Simulation summary

NiAs-type PtSn (No. 194) by the RPA on formation and cohesion (on PBEsol's orbitals) (remark: from white Sn) -> formation energy by the RPA -0.64 eV per atom [experiment: formation enthalpy = -117 kJ/mol (NiAs type, 298 K)]
Cu7SnBi (No. 129) by DFT-r2SCAN -> formation energy 0.09 eV per atom
Ag2ZnGeS4 (No. 121) by DFT-r2SCAN -> calculated least direct gap 1.02 eV [experiment: band gap = 2.5 eV (tetragonal)]
4M-yttrium fluoroselenide by r²SCANh -> net magnetic moment 0.00 μB per atom
Lu4Hf3N4S6 (No. 6) by DFT-HSE06 -> calculated band gap 1.71 eV
Nb5Au7 (No. 156) by DFT-r2SCAN -> volume 17.3 Å³ per atom
FeCoRuGe (No. 216) by DFT-r2SCAN -> bulk modulus 224 GPa
TlScS2 (No. 164) by DFT-HSE06 -> formation energy -1.50 eV per atom
Cs2RbTlBr6 (No. 225) by HSEsol -> calculated band gap 2.81 eV
zeta-Nb4C3 by DFT-r2SCAN -> volume 12.5 Å³ per atom
bismuth trichloride (No. 176) by DFT-r2SCAN -> net magnetic moment 0.00 μB per atom
Li4BO2I3 (No. 1) by DFT-PBE -> net magnetic moment 0.00 μB per atom
CoZn2Ga2 (No. 224) by DFT-r2SCAN -> net magnetic moment 0.00 μB per atom
Li2CoW2O8 (No. 2) by DFT-r2SCAN -> formation energy -2.23 eV per atom
TlTaO3 (Fd-3m) by PET-MAD corrected by r²SCAN, by classical dynamics at 300 K -> linear thermal expansion at 300 K in dynamics under a potential corrected by DFT 8.4 10⁻⁶/K
KCeZn4Ge4 (No. 65) by DFT-PBE -> density 5.95 g/cm³, energy above competing phases 41 meV/atom, cohesive energy 2.69 eV/atom, states at Fermi level 0.90 per eV per atom
RbBiTi2O6 (R3m) by DFT-HSE06 -> calculated band gap 4.05 eV
FeVMoO7 (P2/m) by DFT-PBE -> net magnetic moment 0.00 μB per atom
SmAu6In (Fm-3m) by DFT-r2SCAN -> volume 19.6 Å³ per atom
Tl2PbTe2 (R-3m) by r²SCAN with spin-orbit coupling -> band gap by r2SCAN with spin-orbit coupling 0.00 eV
TiMn2Pt3Sb3 (No. 38) by DFT-r2SCAN -> net magnetic moment 0.00 μB per atom
ordered HfI1.5Br1.5 (No. 59) by DFT-HSE06 -> calculated least direct gap 1.02 eV
Ag2FeSiS4 (No. 7) by DFT-r2SCAN -> volume 20.8 Å³ per atom
Y2Pd3ZnSi2 (No. 4) by DFT-r2SCAN -> formation energy -0.86 eV per atom
TiCd (No. 123) by DFT-r2SCAN -> volume 18.7 Å³ per atom [experiment: TiCd (P4/nmm): volume = 18.88 Å³/atom (diffraction)]
Fr2RbCoF6 (Fm-3m) by r²SCAN+U -> calculated least direct gap 2.48 eV
orthorhombic germanium monosulfide by DFT-PBE -> density 3.95 g/cm³, energy above competing phases -13 meV/atom, cohesive energy 3.66 eV/atom [experiment: density = 4.24 g/cm³ (orthorhombic), cohesive energy = 715 kJ/mol (heats of formation)]
manganese(IV) oxyhydroxide (No. 9) by r²SCAN+U -> calculated least direct gap 1.63 eV
rock salt europium(II) oxide by r²SCAN+rVV10 -> volume 15.8 Å³ per atom [experiment: volume = 17.01 Å³/atom (diffraction)]
spinel MgSc2Se4 (Fd-3m) by r²SCAN+rVV10 -> density 4.14 g/cm³, energy above competing phases 1 meV/atom, cohesive energy 4.84 eV/atom
AgAu3O4 (C2/m) by vdW-DF3-opt2 -> net magnetic moment 0.00 μB per atom
Cs2CrP2 (Cmcm) by r²SCAN+rVV10 -> density 3.99 g/cm³, energy above competing phases 217 meV/atom, cohesive energy 2.80 eV/atom, states at Fermi level 0.50 per eV per atom